ordered CdS0.375Se0.625 in #160 was studied in SevenNet-l3i5 (machine-learned potential), where its V/N equals 28.5 Å3/atom. LaLuAl2O6 in P4/mmm was studied in SevenNet-l3i5+D3(BJ) (machine-learned potential), where its V/N equals 10.3 Å3/atom. ordered Ta1.5Nb0.5O5 in #25 was studied in DFT (PBE), where its a-axis length equals 3.857 angstrom, its b lattice parameter equals 7.421 angstrom, its cell length c equals 6.234 angstrom, its density ρ equals 7.404 g/cm3, its average distance from each atom to its closest neighbor equals 1.940 angstrom and its min. Ta–1NN distance equals 1.922 angstrom. Nd2HgGeO6 in #123 was studied in DFT (PBEsol), where its electronic DOS in a window of about ±0.2 eV centered on the Fermi energy equals 1.239 states/eV per atom, its spin polarization P close to the Fermi level equals 97.21 % and its max. atomic spin moment ms equals 3.153 Bohr magnetons. ordered AlTe0.5Se0.5 in #160 was studied in PBE+D3(BJ), where its V/N equals 27.4 Å3/atom. Fe4ZnB4Si in #65 (treated as non-magnetic) was studied in LAK (remark: doubtful: it includes the strain energy of another functional's geometry), where its total energy with respect to the ferromagnetically initialised solution equals 482.6 meV per Fe atom. Within PET-OMAD-S (machine-learned potential), cubic CdSe in #216 is found to have a bulk modulus K of 51 GPa. As measured, CdSe (P63mc) has a bulk modulus of 53 GPa. WMoN2 in Imm2 was studied in PET-OMAD-S (machine-learned potential), where its total energy with respect to the P-6m2 configuration with 25% unlike-atom pairs equals 5.359 meV per atom. Within PET-OMat-S (machine-learned potential), CsYZr2O6 in #123 is found to have a G_VRH of 70.27 GPa, a polycrystalline Young's modulus (Hill) of 182.3 GPa, an elastic constant C11 of 261.1 GPa, an elastic constant C12 of 88.63 GPa, an elastic constant C13 of 81.34 GPa and an elastic constant C33 of 326.8 GPa. Within MACE-MPA-0 (machine-learned potential), Mo2IrCo in P3m1 is found to have a V/N of 14.0 Å3/atom. Within DFT (PBE), coloradoite (HgTe) (uniaxial ε_[110] = +1.6%, ε⊥ = 0) (remark: without LO-TO splitting) is found to have an ω_max(Γ) of 95 cm-1. In experiments on HgTe (zinc blende, F-43m), the highest zone-centre phonon is 116 cm⁻¹ (film, 1.5 K, resonant Raman scattering). GaB3PSb2As in Pm was studied in PET-OMat-S (machine-learned potential), where its lowest optical phonon frequency at Γ (imaginary shown as negative) equals 55.52 cm-1. GePbCSn in #156 was studied in DFT (PBE) (remark: doubtful), where its electronic DOS in a window of about ±0.4 eV centered on the Fermi energy equals 0.339 states/eV per atom. A sheet of InSbSTe2 (lattice parameters set to BiSbSTe2 values) was studied in DFT (PBE) (remark: without LO-TO splitting), where its ω_max(Γ) equals 216 cm-1. ordered Hf0.5Ti0.5O2 in #119 (pressure: 10 GPa) was studied in GW (G₀W₀@PBE), where its theoretical VBM–CBM gap equals 4.01 eV. As measured, Hf0.5Ti0.5O2 (orthorhombic, Pbcn) has an optical gap of 3.42 eV (nanostructure, nanocrystalline sputtered film, allowed indirect transition, optical transmission). RuCo3Si4 in R3 (-1% biaxial strain in the (0001) plane) was studied in DFT (PBEsol), where its out-of-plane strain normal to (0001) equals 0.829 %. Within DFT (PBEsol), ordered CdMnSe0.5Te1.5 in #8 (+4.5% (001) biaxial strain, out-of-plane dimension fixed) is found to have a net magnetization of 1.25 μ_B/atom. B4NPAs2 in #25 was studied in PBE+D3(BJ), where its V/N equals 14.6 Å3/atom. ZrGeTe in P4/nmm was studied in PET-OMat-S+D3(BJ) (machine-learned potential), where its V/N equals 21.0 Å3/atom. As measured, ZrGeTe (P4/nmm) has a volume of 21.42 Å³/atom (diffraction). Within DFT (PBE), NiAg2O4 in I41/a (on the lattice of NiCu2O4) is found to have an electronic DOS in a window of about ±0.4 eV centered on the Fermi energy of 0.390 states/eV per atom. Co2Ni3Si10 in Immm (-1% biaxial strain in the (001) plane) was studied in DFT (PBEsol), where its V/N equals 12.5 Å3/atom. Within DFT-LDA, Ge3Si2C in #44 is found to have an a-axis length of 3.647 angstrom, a b lattice parameter of 10.91 angstrom, a cell length c of 5.159 angstrom, a density ρ of 4.628 g/cm3, an average distance from each atom to its closest neighbor of 2.069 angstrom and a min. C–1NN distance of 1.874 angstrom. Within HSE06 hybrid DFT, GaAlBN3 in #164 is found to have a theoretical minimum direct energy gap of 2.680 eV. Na3HF2 in C2/m (+0.8% uniaxial strain along [100]) was studied in DFT (PBE), where its effective mass of electrons equals 1.02 m₀. Within SevenNet-l3i5 (machine-learned potential), MoN in #186 is found to have a V/N of 12.0 Å3/atom. Within DFT (PBEsol), YAl2N3 in Immm (remark: doubtful: it includes the strain energy of another functional's geometry) is found to have a ΔHf of -1.31 eV per atom. Within r2SCAN meta-GGA, WMoPt2 in Pm (+3% uniaxial strain along [001]) is found to have a V/N of 15.5 Å3/atom. Within DFT (PBE), TiWO5 in #107 (pressure: 10 GPa) is found to have a theoretical VBM–CBM gap of 0.90 eV. ordered Hf0.5Zr0.25Ti0.25O2 in #82 (+2.4% (100) biaxial strain, out-of-plane dimension fixed) was studied in DFT (PBEsol), where its average distance from each atom to its closest neighbor equals 1.982 angstrom, its min. Ti–1NN distance equals 1.857 angstrom and its maximum distance from Ti to its first-shell neighbors equals 1.859 angstrom. NbWAl2N4 in #156 was studied in PET-MAD-S 1.6 (machine-learned potential), where its V/N equals 11.4 Å3/atom. ordered Ga0.75Al0.25N in #156 (-1.5% [0001] uniaxial strain) was studied in HSE06@PBE, where its theoretical VBM–CBM gap equals 3.53 eV. Experiment gives Ga0.75Al0.25N (alloy, P63mc) a band gap of 3.95 eV (film, 106 nm, 300 K, spectroscopic ellipsometry). Within PBE+D3(BJ), a sheet of GaS is found to have a VBM depth below vacuum of 6.27 eV.